First-principles data

DFT (PBE) gives Ga substituting for Si (GaSi) in Hf₂Zr₂Si₄Se₃S [Cm] (on 1 of 16 sublattice sites) a lattice constant a of 7.216 Å, a lattice constant b of 7.222 Å, a lattice constant c of 9.108 Å, a mean distance from the doped site to its 8 nearest neighbours of 2.706 Å and a change in volume per atom of 0.305 %.
DFT (PBEsol) predicts that ordered HgSe₀.₂₅Te₀.₇₅ [Pmm2] has a lattice constant a of 4.547 Å, a lattice constant b of 9.105 Å, a lattice constant c of 6.404 Å, a density of 7.917 g/cm³, a mean distance to the nearest neighbour of 2.746 Å and a mean distance from Te to its 4 nearest neighbours of 2.814 Å.
DFT (PBE) predicts that H substituting for O (HO) in B1 cadmium(II) oxide (on 1 of 16 sublattice sites) has a lattice constant a of 4.788 Å, a mean distance from the doped site to its 6 nearest neighbours of 2.428 Å and a change in volume per atom of 0.570 %.
PBE+D3(BJ) gives NbWS₃Se [C2/m] a lattice constant a of 24.94 Å, a lattice constant b of 3.259 Å, a lattice constant c of 5.648 Å, a density of 6.699 g/cm³, a mean distance to the nearest neighbour of 2.441 Å and a β of the conventional cell of 102.7 °.
DFT (PBEsol) gives a slab model of the (11-20) surface of ordered Cd₀.₅Hg₀.₅Te (parent-cubic {110} orientation, with a thickness of about 9 Å) a lattice constant a of 7.958 Å, a lattice constant b of 7.973 Å, a mean distance to the nearest neighbour of 2.770 Å and a height between the outermost atoms of 7.472 Å.
DFT (PBE) predicts that Sr substituting for Cs (SrCs) in cesium cadmium fluoride [R-3m] (at a (111) biaxial strain of +3% (ordered structure's axes), site fraction 1/8) has a lattice constant a of 6.640 Å, a lattice constant c of 7.650 Å, a mean distance from the doped site to its 12 nearest neighbours of 3.015 Å and a change in volume per atom of -0.457 %.
PBE+D3(BJ) gives Bi₃Se₄ [R-3m] a lattice constant a of 4.324 Å, a lattice constant c of 36.73 Å, a density of 7.897 g/cm³, a mean distance to the nearest neighbour of 2.913 Å and a mean spacing of the layers of 12.24 Å. In the lab, it shows a = 4.23, c = 40.4 Å (powder XRD).
r2SCAN meta-GGA gives S substituting for N (SN) (next to 1 In and 3 Sc) in ordered Sc₀.₅In₀.₅N [Pmn2₁] (on 1 of 16 sublattice sites) a lattice constant a of 3.550 Å, a lattice constant b of 7.017 Å, a lattice constant c of 5.002 Å, a mean distance from the doped site to its 4 nearest neighbours of 2.489 Å and a change in volume per atom of 3.939 %.
r2SCAN meta-GGA predicts that a substitutional Sb dopant (SbTe) in trigonal tellurium (on 1 of 27 sublattice sites) has a lattice constant a of 4.596 Å, a lattice constant c of 5.898 Å, a mean distance from the doped site to its 2 nearest neighbours of 2.902 Å and a change in volume per atom of -1.287 %.
DFT (PBEsol) gives In2CS [R3m] a lattice constant a of 3.788 Å and a lattice constant c of 19.78 Å.
DFT-LDA gives ilmenite-type lithium metaarsenate a lattice constant a of 4.805 Å and a lattice constant c of 13.89 Å. Experimentally, LiAsO3 (R-3) has a = 4.808, c = 14.21 Å (trigonal).
DFT (PBEsol) gives Co [Fm-3m] a lattice constant a of 3.477 Å. Experimentally, it has a = 3.537 Å (alpha, fcc).
DFT (PBEsol) predicts that ordered Ta₀.₅Nb₀.₅C [P4/mmm] has a lattice constant a of 3.146 Å, a lattice constant c of 4.431 Å, a density of 11.28 g/cm³, a mean distance to the nearest neighbour of 2.216 Å and a shortest distance between two atoms of 2.216 Å.
DFT (PBE) gives Au substituting for Pd (AuPd) in LiPd₂Sn [Fm-3m] (on 1 of 16 sublattice sites) a lattice constant a of 6.371 Å, a mean distance from the doped site to its 8 nearest neighbours of 2.779 Å and a change in volume per atom of 0.948 %.
DFT (PBEsol) gives Si substituting for Ga in InGa2N3 [I-4m2] (under +2% of biaxial strain in the (001) plane (on the ordered crystal's own axes), 1 in 10) a lattice constant a of 3.348 Å, a lattice constant c of 13.70 Å, a mean distance from the doped site to its 4 nearest neighbours of 1.800 Å and a change in volume per atom of -0.281 %.
rev-vdW-DF2 predicts that Al substituting for Ge in orthorhombic GeS [Pnma] (12.5% Al) has a lattice constant a of 10.07 Å, a lattice constant b of 3.633 Å, a lattice constant c of 4.528 Å, a mean distance from the doped site to its 3 nearest neighbours of 2.389 Å and a change in volume per atom of -0.973 %.
DFT (PBE) predicts that S substituting for N (SN) (next to 3 Ga and 3 Y) in YScGaN₃ [P3m1] ((0001)-oriented, in-plane biaxial strain of -3%, 1 of 12 sites doped) has a lattice constant a of 3.170 Å, a lattice constant c of 8.120 Å, a mean distance from the doped site to its 6 nearest neighbours of 2.444 Å and a change in volume per atom of 3.006 %.
r2SCAN meta-GGA predicts that Sb substituting for Si (SbSi) (next to 6 Ni and 3 Pd) in PdNiSi [P31m] (on 1 of 9 sublattice sites) has a lattice constant a of 6.126 Å, a lattice constant c of 3.565 Å, a mean distance from the doped site to its 9 nearest neighbours of 2.503 Å and a change in volume per atom of 3.319 %.
DFT (PBE) gives Bi substituting for Ni (BiNi) in nickel(II) orthosilicate [Fd-3m] (on 1 of 8 sublattice sites) a lattice constant a of 8.321 Å, a mean distance from the doped site to its 6 nearest neighbours of 2.315 Å and a change in volume per atom of 6.909 %.
DFT (PBEsol) gives Ga substituting for Si in GeSiO4 [Cmmm] (under +1% of biaxial strain in the (001) plane ({001} on the underlying tetragonal axes), 1 in 4) a lattice constant a of 6.145 Å, a lattice constant b of 6.202 Å, a lattice constant c of 2.820 Å, a mean distance from the doped site to its 6 nearest neighbours of 1.940 Å and a change in volume per atom of 1.962 %.
DFT (PBEsol) predicts that Hf₂Mo₂C₃ [R3m] has a lattice constant a of 3.124 Å and a lattice constant c of 30.39 Å.
DFT (PBE) gives Li₂TiWO₆ [R3] a lattice constant a of 5.110 Å and a lattice constant c of 13.71 Å.
DFT-LDA gives Si substituting for Al (SiAl) (site 2 of 2) in InGa₂Al₂P₅ [Imm2] (Si doping level: 10%) a lattice constant a of 3.879 Å, a lattice constant b of 3.881 Å, a lattice constant c of 27.46 Å, a mean distance from the doped site to its 4 nearest neighbours of 2.277 Å and a change in volume per atom of -0.734 %.
DFT (PBEsol) predicts that Bi substituting for Co (BiCo) in MgCoO₂ [R-3m] (Bi doping level: 25%) has a lattice constant a of 3.011 Å, a lattice constant c of 15.59 Å, a mean distance from the doped site to its 6 nearest neighbours of 2.315 Å and a change in volume per atom of 11.45 %.
r2SCAN meta-GGA gives Hf substituting for vanadium (Hf_V) (3-fold site) in V₅B₂Si [Fmmm] (on 1 of 20 sublattice sites) a lattice constant a of 8.206 Å, a lattice constant b of 8.176 Å, a lattice constant c of 10.82 Å, a mean distance from the doped site to its 3 nearest neighbours of 2.367 Å and a change in volume per atom of 2.454 %.
DFT (PBEsol) predicts that zirconium dioxide [Pca2₁] has a lattice constant a of 5.257 Å, a lattice constant b of 5.050 Å, a lattice constant c of 5.070 Å, a density of 6.081 g/cm³, a mean distance to the nearest neighbour of 2.066 Å and a mean distance from Zr to its 7 nearest neighbours of 2.155 Å. In the lab, it shows a = 5.26, b = 5.068, c = 5.077 Å (diffraction, on the paper's own axes). In the lab, ZrO2 (phase not stated) shows a density of 6.1 g/cm³ (structural zirconia ceramic).
r2SCAN meta-GGA predicts that TiSiGe [Fdd2] has a lattice constant a of 4.913 Å, a lattice constant b of 8.636 Å, a lattice constant c of 8.433 Å, a density of 5.517 g/cm³, a mean distance to the nearest neighbour of 2.577 Å and a mean distance from Ge to its 10 nearest neighbours of 2.727 Å.
DFT (PBEsol) predicts that CdHgSSe [Pmm2] has a lattice constant a of 4.218 Å, a lattice constant b of 4.233 Å and a lattice constant c of 5.987 Å.
DFT-LDA gives C substituting for N (CN) in a sheet of zirconium nitride bromide (on 1 of 8 sublattice sites) a lattice constant a of 3.563 Å, a lattice constant b of 4.092 Å, a height between the outermost atoms of 5.892 Å, a mean distance from the doped site to its 4 nearest neighbours of 2.149 Å and a change in area per atom of 0.476 %.
DFT (PBEsol) predicts that W₂Ge₃ [I4/mmm] has a lattice constant a of 3.233 Å and a lattice constant c of 14.30 Å.
DFT (PBEsol) gives cubic antiperovskite Sr₃PbO a lattice constant a of 5.115 Å. Experimentally, it has a = 5.15 Å (diffraction).
DFT (PBEsol) predicts that BaSrNF [R3m] has a lattice constant a of 3.822 Å, a lattice constant c of 19.38 Å, a density of 5.242 g/cm³, a mean distance to the nearest neighbour of 2.637 Å and a shortest distance between two atoms of 2.624 Å.